Simulation summary

Compound  Symmetry  Case  Method  Remark  Result  observed
InSbSe3  R3m  -  mBJ  -  hole mass (harmonic mean over directions) 0.619 m_e  -
YAl5N6  R32  on the lattice of ScAl5N6  PBE  -  calculated smallest direct gap 2.575 eV  -
Bi3InSeSTe4  -  sheet  LDA  doubtful  ionization potential 5.41 eV  -
BaCa7Zn4S12  Pm, No. 6  keeping the BaSr7Zn4S12 lattice  PBEsol  -  calculated band gap 2.26 eV  -
ordered Cd0.2Mg0.8S  R3m, No. 160  -  PET-OMAD-S (machine-learned potential)  -  elastic constant C44 15.51 GPa  -
InGa2PAs2  Imm2  -  GFN1-xTB (tight binding)  -  elastic Debye temperature 277.7 K  -
IrCoAl2  P4/mmm, No. 123  under uniaxial strain of -2% in the [110] direction  PBEsol  -  volume 12.2 Å³ per atom  -
Ba2Sn3  Immm, No. 71  -  PBEsol  -  longest distance from Ba to its first shell of neighbours 4.278 Å  -
ScInO3  R-3c, No. 167  -  r2SCAN  -  energy of formation -2.70 eV per atom  -
AlB5P6  P-62m, No. 189  -  rVV10  without LO-TO splitting  top optical phonon 974 cm⁻¹  -
In3NTe3  P-62m, No. 189  -  r2SCAN  -  calculated band gap 0.00 eV  -
HfNb3O8  Immm, No. 71  -  r2SCAN  -  energy of formation -3.02 eV per atom  -
BaSnZr2O6  Pmm2  -  WC  -  volume 14.6 Å³ per atom  -
AgCo3  Pm-3m  on the lattice of RhCo3  PBEsol  -  calculated band gap 0.00 eV  -
Li2N2S3O3  C2  -  PBE+D3  doubtful  hole mass (harmonic mean over directions) 1.942 m_e  -
ordered InSe0.5S0.5  Pmn2_1, No. 31  -  PBE+D3(BJ)  doubtful: it includes the strain energy of another functional's geometry  energy of formation -0.53 eV per atom  -
CrVO4-type PVO4  Cmcm, No. 63  spin-unpolarized  LDA  doubtful: it includes the strain energy of another functional's geometry  energy relative to the ferromagnetic start 141.7 meV per V atom  -
LiScS2  P3m1, No. 156  keeping the LiAlS2 lattice  MACE-MPA-0 (machine-learned potential)  -  lowest optical phonon at the zone centre (negative if imaginary) -52.51 cm⁻¹  -
ordered In0.5Ga0.5P  P3m1, No. 156  -0.8% isotropic strain within the (0001) plane  GFN1-xTB (tight binding)  without LO-TO splitting  top optical phonon 345 cm⁻¹  unstrained In0.5Ga0.5P (alloy, F-43m): highest zone-centre phonon = 372 cm⁻¹ (infrared transmission)
ordered W0.5Mo0.5O3  P4cc, No. 103  -  PBEsol  -  lattice constant a 5.200 Å; lattice constant c 7.974 Å; density 5.789 g/cm³; mean distance to the nearest neighbour 1.812 Å; shortest distance from O to its first shell of neighbours 1.713 Å; longest distance from O to its first shell of neighbours 1.896 Å  -
MgScS2I  I-4m2, No. 119  -  PBEsol  -  elastic constant C13 47.71 GPa; elastic constant C33 88.93 GPa; elastic constant C44 14.41 GPa; Poisson's ratio (Hill average) 0.378; longitudinal speed of sound in a polycrystal 4.662 km/s; transverse speed of sound in a polycrystal 2.066 km/s  -
Cu2ZnSnO4  P-3m1, No. 164  -1.5% isotropic strain within the (0001) plane  PBEsol  -  strain normal to the (0001) plane 1.053 %  -
HfSnO4  P-4m2  -  GW (G0W0 from PBE)  -  calculated band gap 2.83 eV  -
ordered GaTe0.5Se0.5  P-6m2, No. 187  pressure: 2 GPa  r²SCAN+D3(BJ)  -  volume 25.7 Å³ per atom  -